DFT (r2SCAN) predicts that trigonal Be$_{2}$LiKAs$_{2}$ (P$\bar{3}$m1, No. 164) has a formation energy from the elements of -0.55 eV atom⁻¹.
G0W0 from HSE06 gives K3Sn2HO3 (P-3m1) (start: HSE06) a lowest direct HSE06+G0W0 bandgap of 3.82 eV and a difference between the lowest direct and fundamental band gaps (E$_{dir}$ − E$_{g}$) from G₀W₀ on top of HSE06 of 0.14 eV.
DFT (PBE) gives trigonal WS$_{2}$ (P31m, No. 157) a magnetization M of 0.00 μB per atom.
PBE0 predicts that matlockite-type BaBrF has a calculated lowest direct bandgap of 6.80 eV, a ρ of 5.10 g/cc and a decomposition energy (negative if stable) of -49 meV per atom. When it is measured, the optical gap is 7.6 eV (excitation spectrum threshold) and the density is 4.96 g/cm³ (tetragonal).
DFT (PBE) gives tetragonal BiRbF$_{4}$ (P4/mmm, No. 123) a magnetization M of 0.00 μB per atom.
DFT (r2SCAN) predicts that FeGaAl (Fdd2) has a magnetization M of 0.00 μB per atom.
DFT (PBE) gives cubic Pt$_{2}$Ge (Fm$\bar{3}$m, No. 225) a V/N of 17.0 Å³ per atom.
r2SCAN+rVV10 predicts that monoclinic Gd$_{2}$O$_{3}$ has a bulk modulus B of 149 GPa. Experimentally, it has a bulk modulus of 114 GPa (powder, sonic resonance).
hybrid DFT (HSE06) gives monoclinic Lu$_{8}$Sr$_{3}$O$_{15}$ (Cm, No. 8) a magnetization M of 0.00 μB per atom.
DFT (r2SCAN) predicts that cubic antiperovskite Sr$_{3}$SbN (temperature: 300, carriers: holes, doping: 19) has an AMSET-calculated p-type mobility at 300 K along the axis with the second-highest mobility of 51 cm²/Vs, a polar optical phonon (POP) fraction of intrinsic hole scattering at 300 K of 99 %, a polar optical phonon scattering rate of holes in the pure crystal at 300 K of 86.0 per ps, a μ$_{p}$ from AMSET at 300 K and 10¹⁹ holes/cm³ of 94 cm²/Vs, a σ (p = 10¹⁹ cm⁻³, 300 K, AMSET) of 150 S/cm and a peak p-type ZT at 300 K with an assumed lattice thermal conductivity of 0.17.
DFT (r2SCAN) predicts that monoclinic BiSbB$_{2}$O$_{6}$ (Pc, No. 7) has a V/N of 13.4 Å³ per atom.
r2SCAN+rVV10 gives Ba2IrTaSe6 (R-3) a ρ of 7.42 g/cc, a decomposition energy (negative if stable) of 230 meV per atom and a cohesive energy of 4.84 eV atom⁻¹.
DFT (r2SCAN) gives ZrMnCuBe3 (R3m) a magnetization M of 0.33 μB per atom.
DFT (r2SCAN) predicts that orthorhombic OsKCs$_{2}$O$_{6}$ (Fmm2, No. 42) (remark: the magnetic order is undecided) has a maximum atomic magnetic moment μ$_{max}$ of 0.80 μ_B, a spontaneous magnetization of 0.06 T and a magnetic energy difference ΔE = E$_{other}$ − E$_{FM}$ (lowest-energy other order) of 0.0 meV per magnetic atom.
r2SCAN+rVV10 predicts that monoclinic MoVKO$_{6}$ (P2$_{1}$, No. 4) has a magnetization M of 0.00 μB per atom.
DD-RSH-CAM with spin-orbit coupling predicts that trigonal Na$_{2}$GeP$_{2}$S$_{6}$ (P312, No. 149) has a calculated energy band gap of 3.08 eV.